At the PBEsol level, orthorhombic BaSr2Sc6Zr6Sb6S3 (Immm) shows a volume of 23.6 Å³ per atom. According to r2SCAN, Hf3GeO8 (I-42m) has a formation energy of -3.32 eV per atom. According to r2SCAN, monoclinic LiCuAlBS4 (Pc) has a density-of-states mass of the electrons of 1.48 mₑ, a density-of-states mass of the holes of 5.25 mₑ, an electrons' least distance to the next band, among the states near their edge of 0.46 eV, an electron mass in the lightest direction of 0.62 mₑ, an electron mass in the heaviest direction of 4.46 mₑ and a distance from the electrons' edge to the other spin's of 0.00 eV. According to r2SCAN, rhombohedral Pt2Si3 (R-3m) has a formation energy of -0.34 eV per atom. According to r2SCAN, cubic La4Rh3 (I-43d) has a density of 7.90 g/cm³, a cohesive energy of 5.31 eV/atom and a states at Fermi level of 0.73 per eV per atom. According to HSE06 with spin-orbit coupling, hexagonal Sr3Sb2O (P-62m) has a calculated band gap of 0.00 eV. At the HSE06 level, rhombohedral TiNb(PO4)3 (R3c) shows a calculated band gap of 4.63 eV. According to r2SCAN+rVV10, triclinic (NH4)2Cd(NH3)2(C2O4)Cl2 (P-1) has a bulk modulus of 28 GPa. According to r2SCAN, trigonal CoAu2Ge2 (P-3m1) has a volume of 15.7 Å³ per atom. At the r2SCAN+U level, orthorhombic NiAlCrO4 (Imma) shows a volume of 9.7 Å³ per atom. At the r2SCAN level, rhombohedral Zn5I2O12 (R3) shows a density of 6.33 g/cm³, an energy above competing phases of 24 meV/atom and a cohesive energy of 3.29 eV/atom. According to r2SCAN+rVV10, tetragonal CoGa3 (P42/mnm) has a volume of 15.1 Å³ per atom. When it is measured, the volume is 15.60 Å³/atom (diffraction).